According to r²SCAN, rhombohedral Ga₂Mg₃S₆ (R3) has a peak center of the strongest Raman line of 163 cm^-1, an area percentage of the strongest Raman peak of 47, a Raman scattering efficiency of the most intense mode of 330 ×10⁻⁹ per cm per sr, a combined scattering efficiency of all Raman-active modes of 690 ×10⁻⁹ per cm per sr and a mean ε_∞ of 4.38.

According to r²SCAN, Bi4Ge3O12 (I-43d) has a peak center of the strongest Raman line of 200 cm^-1, an area percentage of the strongest Raman peak of 24, a Raman scattering efficiency of the most intense mode of 300 ×10⁻⁹ per cm per sr, a combined scattering efficiency of all Raman-active modes of 1300 ×10⁻⁹ per cm per sr and a mean ε_∞ of 4.20. Measurements on it find an electronic permittivity of 4.33 (at room temperature, by infrared reflectivity, on a single crystal).

At the r²SCAN level, monoclinic GaCuTeS (Cc) shows a peak center of the strongest Raman line of 189 cm^-1, an area percentage of the strongest Raman peak of 35, a Raman scattering efficiency of the most intense mode of 9000 ×10⁻⁹ per cm per sr, a combined scattering efficiency of all Raman-active modes of 26000 ×10⁻⁹ per cm per sr and a mean ε_∞ of 9.73.

According to r²SCAN, monoclinic MgCaSrSi₂O₇ (P2₁) has a peak center of the strongest Raman line of 906 cm^-1, an area percentage of the strongest Raman peak of 30, a Raman scattering efficiency of the most intense mode of 24 ×10⁻⁹ per cm per sr, a combined scattering efficiency of all Raman-active modes of 80 ×10⁻⁹ per cm per sr and a mean ε_∞ of 2.73.

According to r²SCAN, CaBiO3 (R3) has a peak center of the strongest Raman line of 547 cm^-1, an area percentage of the strongest Raman peak of 68, a Raman scattering efficiency of the most intense mode of 39000 ×10⁻⁹ per cm per sr, a combined scattering efficiency of all Raman-active modes of 57000 ×10⁻⁹ per cm per sr and a mean ε_∞ of 6.03.

At the r²SCAN level, tetragonal GaZn₂CuS₄ (I-42m) shows a peak center of the strongest Raman line of 300 cm^-1, an area percentage of the strongest Raman peak of 43, a Raman scattering efficiency of the most intense mode of 1300 ×10⁻⁹ per cm per sr, a combined scattering efficiency of all Raman-active modes of 3000 ×10⁻⁹ per cm per sr and a mean ε_∞ of 6.29.

At the r²SCAN level, InTaF6 (P1) shows a peak center of the strongest Raman line of 681 cm^-1, an area percentage of the strongest Raman peak of 48, a Raman scattering efficiency of the most intense mode of 120 ×10⁻⁹ per cm per sr, a combined scattering efficiency of all Raman-active modes of 240 ×10⁻⁹ per cm per sr and a mean ε_∞ of 2.69.

At the r²SCAN level, BiCuMo2O8 (P1) shows a peak center of the strongest Raman line of 772 cm^-1, an area percentage of the strongest Raman peak of 22, a Raman scattering efficiency of the most intense mode of 6700 ×10⁻⁹ per cm per sr, a combined scattering efficiency of all Raman-active modes of 30000 ×10⁻⁹ per cm per sr and a mean ε_∞ of 7.38.

According to r²SCAN, rhombohedral In₂Zn₃O₆ (R3m) has a peak center of the strongest Raman line of 508 cm^-1, an area percentage of the strongest Raman peak of 49, a Raman scattering efficiency of the most intense mode of 590 ×10⁻⁹ per cm per sr, a combined scattering efficiency of all Raman-active modes of 1200 ×10⁻⁹ per cm per sr and a mean ε_∞ of 4.46.

At the r²SCAN level, monoclinic AlGaS₃ (Cc) shows a peak center of the strongest Raman line of 228 cm^-1, an area percentage of the strongest Raman peak of 51, a Raman scattering efficiency of the most intense mode of 780 ×10⁻⁹ per cm per sr, a combined scattering efficiency of all Raman-active modes of 1500 ×10⁻⁹ per cm per sr and a mean ε_∞ of 4.95.

At the r²SCAN level, rhombohedral Dy(HCO₂)₃ (dysprosium formate) (R3m) shows a peak center of the strongest Raman line of 3067 cm^-1, an area percentage of the strongest Raman peak of 27, a Raman scattering efficiency of the most intense mode of 99 ×10⁻⁹ per cm per sr, a combined scattering efficiency of all Raman-active modes of 360 ×10⁻⁹ per cm per sr and a mean ε_∞ of 2.97.

At the r²SCAN level, NpO2 (Fm-3m) shows a peak center of the strongest Raman line of 441 cm^-1.